Simulation summary

formula & symmetry & system & method & remark & result & measured \\
\hline
ordered Ga0.375Al0.625P0.125As0.875 & R3m, #160 & - & r²SCAN+rVV10 & - & calculated direct gap Eg,dir 1.584 eV & - \\
UPtSn & P-62m, #189 & - & r2SCAN meta-GGA & - & formation energy per atom -0.75 eV atom⁻¹ & - \\
Hg4Se3Te & R3m & -2% biaxial strain in the (0001) plane & CHGNet 0.3.0 (machine-learned potential) & - & E_strain 1.222 meV/atom; average of the two in-plane principal stresses (tension taken as positive) -0.236 GPa & - \\
ordered inverse spinel Zn2TiO4 & - & +0.75% isotropic strain within the (001) plane & PET-OMat-S (machine-learned potential) & - & E_strain 0.704 meV/atom; average of the two in-plane principal stresses (tension taken as positive) 1.334 GPa & - \\
TiSn3SSe7 & P3m1, #156 & at 2 gigapascals & r²SCAN+D3(BJ) & - & volume 23.5 A^3/atom & - \\
ZnIn3AsTe4 & P1, #1 & ordered P1 structure with 39% unlike-atom pairs & r2SCAN meta-GGA & - & calculated E_gap 0.99 eV & - \\
B4NP2Sb & P3m1, #156 & - & AM05 & doubtful: it includes the strain energy of another functional's geometry & formation energy per atom 0.09 eV atom⁻¹ & - \\
FePt7Si2 & I4/mmm, #139 & - & DFT (PBEsol) & - & theoretical density 16.42 g/cm3; average nearest-neighbor distance ⟨dNN⟩ 2.500 angstrom; lattice parameter a 3.931 angstrom; c 19.34 angstrom; mean distance d_avg of the 12 nearest atoms from the Fe site 2.767 angstrom & - \\
SrNiPdSn2 & P4/nmm & - & PET-OMat-S (machine-learned potential) & - & lowest zone-center optical phonon frequency (negative if imaginary) -41.28 cm^-1 & - \\
ordered Mg0.5Zn0.25Hg0.25S0.25Se0.75 & Pm, #6 & at 4 gigapascals & r2SCAN meta-GGA & - & volume 23.7 A^3/atom & - \\
ordered InGaS0.5Te2.5 & Cm, #8 & - & SG4 & - & DOS within ~0.2 eV of EF 0.062 states/eV per atom & - \\
thiogallate-type CdAl2S4 & - & - & r2SCAN meta-GGA & - & calculated direct gap Eg,dir 3.459 eV & band gap 4.2 eV (tetragonal, approximate) \\
ordered Ga0.75Al0.25P0.625Sb0.375 & R3m, #160 & +0.8% isotropic strain within the (11-20) plane & PET-OMAD-S (machine-learned potential) & - & volume 23.4 A^3/atom & - \\
HfZrTaSe6 & R3, #146 & - & rev-vdW-DF2 & - & volume 23.7 A^3/atom & - \\
HgCd2SnS4 & Cmmm, #65 & - & DFT (PBEsol) & - & DOS within ~0.2 eV of EF 0.225 states/eV per atom & - \\
Cs4CuAuAs2 & C2/m, #12 & - & HSE06 hybrid DFT & doubtful: it includes the strain energy of another functional's geometry & formation energy per atom -0.46 eV atom⁻¹ & - \\
Sc2O & P-3m1 & - & DFT (PBEsol) & - & formation energy per atom -2.05 eV atom⁻¹ & - \\
Co21NiPt2 & Immm & at 6 GPa & DFT (PBEsol) & - & volume 10.6 A^3/atom & - \\
Cu2AlBS4 & Aem2, #39 & - & r2SCAN meta-GGA & - & calculated E_gap 1.29 eV & - \\
Zr3TaGe2 & P-3m1, #164 & - & r2SCAN meta-GGA & - & volume 18.9 A^3/atom & - \\
Ag2ZnAlTe4 & C2, #5 & - & r2SCAN meta-GGA & - & volume 30.3 A^3/atom & - \\
Mg2Mn2S3Se & Cm & - & HSE06 hybrid DFT & - & formation energy per atom -1.33 eV atom⁻¹ & - \\
AgZn5 & Cmmm & +2.4% biaxial strain in the (001) plane & r2SCAN meta-GGA & - & d_max from Zn to its first coordination shell 2.877 angstrom; εzz (z normal to the (001) plane) -3.394 % & - \\
ReSnTeS2Se & Cm & +3% biaxial strain in the (010) plane & OFR2 & - & DOS within ~0.4 eV of EF 0.410 states/eV per atom & - \\
LaCmBr3Cl3 & P-6, #174 & uniaxial strain ε = +1.5% along [11-20] & r2SCAN meta-GGA & - & max. atomic spin moment ms 6.539 μ_B & - \\
Fe3CoPt2 & C2/m, #12 & - & EAM (force field) & - & volume 12.2 A^3/atom & - \\
Li2RhO3 & Immm & on the lattice of Li2TaO3 & OFR2 & - & DOS within ~0.2 eV of EF 0.658 states/eV per atom & - \\
InAl3N3P & Cm, #8 & - & DFT (PBEsol) & - & incompressibility 87 GPa & - \\
Ca2Ga2O5 & Ima2, #46 & uniaxial strain ε = -1.2% along [010] & PET-OMAD-S (machine-learned potential) & - & volume 12.0 A^3/atom & - \\
Sr2NaAuO4 & P4/mmm, #123 & - & SevenNet-l3i5 (machine-learned potential) & - & incompressibility 72 GPa & - \\
Y2Zr2S7 & Fd-3m, #227 & - & r2SCAN meta-GGA & - & formation energy per atom -1.92 eV atom⁻¹ & - \\
LiGaS2 & Amm2 & - & PET-OMat-S (machine-learned potential) & - & volume 20.5 A^3/atom & LiGaS2 (Pna21): volume 19.90 Å³/atom (diffraction) \\